{"compound": "C11H12FIN4O3", "space_group": "P1", "system": "2 GPa", "method": "HSE12s+SOC", "remark": "doubtful", "hole effective mass (harmonic mean over directions) [m_e]": 1.935}
{"compound": "Co4Fe3Ni", "space_group": "P-4m2", "system": "3 GPa", "method": "PBEsol", "total magnetic moment per atom [μ_B/atom]": 1.78}
{"compound": "GeH4", "space_group": "I-43m", "method": "HSE06+D3", "strong optical absorption onset E_onset at 10 μm⁻¹ [eV]": 7.709, "optical reflectivity at a wavelength of 589 nm [%]": 4.184, "optical constant n at 589 nm": 1.514, "imaginary refractive index (589 nm)": 0.000, "optical constant n at 193 nm": 1.806, "imaginary refractive index (193 nm)": 0.000}
{"compound": "C6H18Cr2N12", "space_group": "R-3", "system": "under uniaxial strain of -0.8% in the [1-100] direction", "method": "r2SCAN+rVV10", "total magnetic moment per atom [μ_B/atom]": 0.16}
{"compound": "LaInBi2", "space_group": "P6/mmm", "system": "on the lattice of LaGaBi2", "method": "r2SCAN", "average distance from each atom to its closest neighbor [Å]": 3.035, "mean bond length between the In site and its 2 nearest neighbours [Å]": 2.661}
{"compound": "BAlPSb", "space_group": "Fmm2", "method": "HSE06", "remark": "doubtful: it includes the strain energy of another functional's geometry", "formation enthalpy [eV/atom]": 0.00}
{"compound": "GaAlSe3", "space_group": "Cmc21", "system": "under uniaxial strain of -1% in the [001] direction", "method": "r2SCAN+D3(BJ)", "hole effective mass (harmonic mean over directions) [m_e]": 0.682, "strain-induced change in total energy [meV/atom]": 0.986, "uniaxial stress (tension positive) [GPa]": -1.306}
{"compound": "FeRh7", "space_group": "I4/mmm", "method": "PET-OMat-S (machine-learned potential)", "GH [GPa]": 148.9, "E_Hill [GPa]": 357.3, "C11 [GPa]": 337.6, "C12 [GPa]": 129.7, "C13 [GPa]": 128.0, "C33 [GPa]": 341.8}
{"compound": "Be2SnPbAs4", "space_group": "I-4", "method": "PBEsol", "average DOS within approximately ±0.2 eV of the Fermi level [states/eV per atom]": 0.028}
{"compound": "Sn2GeZnO4", "space_group": "Pm", "method": "r2SCAN+rVV10", "formation enthalpy [eV/atom]": -1.29}
{"compound": "NaTaF6", "space_group": "P42/mcm", "system": "strained +6.75% in shear between [001] and [110]", "method": "PET-MAD-S 1.6 (machine-learned potential)", "strain-induced change in total energy [meV/atom]": 0.433, "τ [GPa]": 0.229}
{"compound": "ZnSiO3 ilmenite", "system": "+2% biaxial strain parallel to (10-10)", "method": "PBEsol", "atomic volume [Å3/atom]": 9.3, "experiment": "unstrained ZnSiO3 (C2/c): volume = 11.05 Å³/atom (diffraction)"}
{"compound": "AgInSn", "space_group": "F-43m", "system": "on the lattice of CuInSn", "method": "PBEsol", "C44 [GPa]": 17.76, "isotropic Poisson ratio (VRH)": 0.434, "longitudinal sound velocity vl (polycrystalline) [km s⁻¹]": 4.061, "transverse wave speed cT in a polycrystalline solid [km s⁻¹]": 1.388, "Debye temperature (elastic) [K]": 170.3}
{"compound": "MgPd2Ag", "space_group": "Fm-3m", "method": "MACE-MPA-0 (machine-learned potential)", "formation enthalpy [eV/atom]": -0.43}
{"compound": "CH4N2Te", "space_group": "P21212", "system": "0.5 GPa", "method": "r2SCAN+D3(BJ)", "cell length b [Å]": 8.008, "c-axis length [Å]": 6.072, "density [g cm⁻³]": 2.695, "average distance from each atom to its closest neighbor [Å]": 1.188}
{"compound": "Ti2Co7", "space_group": "Fmmm", "method": "r2SCAN", "remark": "doubtful", "longitudinal sound velocity vl (polycrystalline) [km s⁻¹]": 6.005, "transverse wave speed cT in a polycrystalline solid [km s⁻¹]": 3.155, "Debye temperature (elastic) [K]": 459.1}